A (30$\bar{3}$4) slab of Ru in P6$_3$/mmc, #194 (vicinal surface without reconstruction, (10$\bar{1}$1) terraces ending in two closely spaced planes, edge termination ranked second in stability by PBEsol, whose most undercoordinated atom is 7-coordinate Ru) was studied in r²SCAN+rVV10 on rescaled PBEsol geometries (remark: not checked against measurements; run without spin, though a magnetic state lies lower), where its electron work function equals 4.86 eV. In experiments on Ru (hexagonal close packed, P63/mmc), the work function is 4.71 eV.
A (111) slab of PtSi in Pnma, #62 (outer planes as cut: Pt/Si/Pt/Si2 at depths of 0.0/0.8/1.1/1.2 Å, axes: 5.7 × 3.6 × 6.0 Å) was studied in rev-vdW-DF2 (remark: not checked against measurements), where its electron work function equals 5.23 eV. Measurements on PtSi (Pnma) find a work function of 4.97 eV.
Within PBEsol, Cu(110) under 3% of biaxial compression is found to have an electron work function of 4.40 eV.
The (243) surface of Rh in Fm-3m (unreconstructed, vicinal to (111)) was studied in LDA on rescaled PBEsol geometries (remark: not checked against measurements), where its electron work function equals 5.19 eV. As measured, Rh (Fm-3m) has a work function of 4.65 eV.
Within r²SCAN+rVV10 on rescaled PBEsol geometries, a (430) slab of RuAl in Pm$\bar{3}$m, #221 (unreconstructed stepped surface with (110) terraces, edge termination ranked second in stability by PBEsol at midpoint chemical potentials, minimum coordination number 8 (on Ru), Al-deficient by 0.5 atoms per period vs. bulk and terraces) (remark: not checked against measurements; run without spin, though a magnetic state lies lower) is found to have an electron work function of 4.67 eV.
The (210) surface of NiAl in Pm-3m (outer planes as cut: Ni/Al/Ni/Al at depths of 0.0/0.6/1.3/1.9 Å) was studied in rev-vdW-DF2 (remark: not checked against measurements), where its electron work function equals 4.77 eV. As measured, NiAl (CsCl structure (B2), Pm-3m) has a work function of 4.81 eV ((110) face, photoemission low-energy cutoff).
The (3 2 $\bar{1}$) free surface of Mo in Im$\bar{3}$m, #229 (off-cut from (110), not reconstructed) was studied in r²SCAN+rVV10 on rescaled PBEsol geometries (remark: not checked against measurements), where its electron work function equals 4.29 eV.